First-principles data

When Cd3ZnSe3Te in Cm (at 1.5 GPa) is calculated with rSCAN, the calculated direct gap E_g,dir is 0.920 eV.
We ran GW (G0W0 from r2SCAN) on potassium fluoroselenite in P2₁/m, no. 11 and found that its calculated direct gap E_g,dir is 7.143 eV.
When RaS₂ in C2/c, no. 15 is calculated with r2SCAN+rVV10, the calculated direct gap E_g,dir is 2.084 eV.
We ran PBEsol+D3(BJ)+SOC on cesium hydrosulfide in P2₁/m, no. 11 (+0.5% isotropic strain within the (010) plane) and found that its calculated direct gap E_g,dir is 2.986 eV.
When LaIBr₂ in Cmc2₁, no. 36 (uniaxial strain ∥ [100]: +2%) is calculated with HSE06+D3(BJ), the calculated direct gap E_g,dir is 3.615 eV, the strain energy is 1.998 meV/atom and the applied uniaxial stress (σ > 0 for tension) is 0.972 GPa.
We ran hybrid DFT (HSE06) on Hf₃SnSe₈ in P2, no. 3 (remark: doubtful) and found that its calculated direct gap E_g,dir is 0.424 eV.
When Ba₃SrTa₂O₉ in P-3m1, no. 164 (-1% isotropic strain within the (0001) plane) is calculated with EV93, the calculated direct gap E_g,dir is 3.903 eV.
We ran hybrid DFT (HSE06) on rhombohedral lanthanum gallate (+1.2% isotropic strain within the (0001) plane) and found that its calculated direct gap E_g,dir is 5.319 eV. In experiments on unstrained LaGaO3 (orthorhombic perovskite, Pnma), the band gap is 4.4 eV.
We ran TASK on ordered Ga₀.₂₅Al₀.₇₅As₀.₅P₀.₂₅Sb₀.₂₅ in Pm, no. 6 ((001) plane strained biaxially by +1%, remaining dimensions unchanged) and found that its calculated direct gap E_g,dir is 1.061 eV.
We ran DD-PBE0 on ordered FrCs₁.₅Rb₀.₅H₃ in Cm, no. 8 and found that its calculated direct gap E_g,dir is 4.415 eV.
When MgAcGeBr in R-3m, no. 166 (external pressure of 1 GPa) is calculated with DFT (LDA), the calculated direct gap E_g,dir is 0.928 eV.
When ordered RuAl₀.₇₅In₂.₂₅ in P1, no. 1 (+1.2% isotropic strain within the (001) plane) is calculated with DFT (r2SCAN) (remark: doubtful: the gap is so narrow that the bands may be crossed or inverted), the calculated direct gap E_g,dir is 0.715 eV.
When Sn4TiS4Se6 in P3m1 (at 2 GPa) is calculated with optB86b-vdW, the calculated direct gap E_g,dir is 0.360 eV.
When B4 magnesium selenide (+1% isotropic strain within the (0001) plane) is calculated with rMGGAC, the calculated direct gap E_g,dir is 4.072 eV. Measurements on unstrained MgSe (zinc blende, F-43m) find a band gap of 4.05 eV (300 K).
When ordered Sr₀.₇₅Ca₀.₂₅Br₂ in I4/mmm, no. 139 (uniaxial strain ∥ [001]: +3%) is calculated with EV93, the calculated direct gap E_g,dir is 4.691 eV.
We ran hybrid DFT (HSE06) on ordered In₀.₂₅Ga₀.₇₅Sb₀.₂₅As₀.₇₅ in Amm2, no. 38 and found that its calculated direct gap E_g,dir is 0.585 eV and its hole effective mass (harmonic mean over directions) is 0.093 m_0.
When lutetium pyrosilicate in C2/m, no. 12 (+3% isotropic strain within the (100) plane) is calculated with hybrid DFT (HSE06), the calculated direct gap E_g,dir is 6.414 eV. In experiments on unstrained Lu2Si2O7 (C2/m), the optical gap is 7.15 eV (10 K, exciton peak in synchrotron VUV luminescence excitation).
When InGa₂P₃ in Pmm2, no. 25 is calculated with HISS, the calculated direct gap E_g,dir is 2.428 eV.
When Ga₂AlP₂As in I-4m2, no. 119 (-2.25% isotropic strain within the (001) plane) is calculated with r2SCAN-L, the calculated direct gap E_g,dir is 1.795 eV.
When ilmenite-type lithium niobate in R-3, no. 148 (+1% isotropic strain within the (0001) plane) is calculated with DD-RSH-CAM, the calculated direct gap E_g,dir is 6.886 eV. Measurements on unstrained LiNbO3 (R3c) find a smallest direct gap of 3.9 eV (single crystal, 298 K, direct transition).
When MgSi2O5 in Cmcm is calculated with hybrid DFT (HSE06), the calculated direct gap E_g,dir is 6.832 eV and the hole effective mass (harmonic mean over directions) is 2.685 m_0.
When cubic perovskite cesium calcium bromide in Pm-3m, no. 221 is calculated with PBE0, the calculated direct gap E_g,dir is 6.689 eV.
When YCd2SbO6 in R3 (+2.25% shear strain between [0001] and [11-20]) is calculated with ωB97X, the calculated direct gap E_g,dir is 8.465 eV.
We ran rev-vdW-DF2 on ordered ZnS₀.₈Te₀.₂ in R3m, no. 160 (remark: doubtful: the gap is so narrow that the bands may be crossed or inverted) and found that its calculated direct gap E_g,dir is 0.097 eV.
When PN₂F₅ in P1, no. 1 (external pressure of 3 GPa) is calculated with DD-r2SCANH, the calculated direct gap E_g,dir is 14.49 eV.
When calcium carbide in P4₂/mnm, no. 136 is calculated with evGW0@r2SCAN, the calculated direct gap E_g,dir is 5.097 eV.
When monoclinic HfO2 in P21/c (+3% uniaxial strain along [001]) is calculated with evGW0@PBEsol, the calculated direct gap E_g,dir is 6.159 eV. In experiments on unstrained HfO2 (monoclinic, P21/c), the smallest direct gap is 5.61 eV (powder, 300 K, diffuse reflectance).
When SnTiS2Se2 in P3m1 (at 2 GPa) is calculated with hybrid DFT (HSE06), the calculated direct gap E_g,dir is 0.851 eV.
We ran HISS on Cu₂ZnGeTe₄ in I-4, no. 82 (+1% isotropic strain within the (110) plane) and found that its calculated direct gap E_g,dir is 1.207 eV, its strain energy is 1.824 meV/atom and its average in-plane stress (tensile positive) is 1.067 GPa.
When CaTiO3 in R-3 is calculated with MS-PBEl, the calculated direct gap E_g,dir is 4.008 eV. Experiment gives CaTiO3 (orthorhombic perovskite, Pnma) a smallest direct gap of 3.5 eV (Gamma-Gamma, approximate).
When 3R-molybdenum diselenide in R3m, no. 160 (uniaxial ε_[1-100] = +1.5%, ε_⊥ = 0) is calculated with DFT (LDA), the calculated direct gap E_g,dir is 1.485 eV. Measurements on unstrained MoSe2 (2H, P63/mmc) find a smallest direct gap of 1.6 eV.
We ran DD-PBE0 on wurtzite indium phosphide (+3% shear deformation between [11-20] and [0001]) and found that its calculated direct gap E_g,dir is 1.192 eV. In experiments on InP (P63mc), the band gap is 1.42 eV (nanostructure, 300 K, photoluminescence).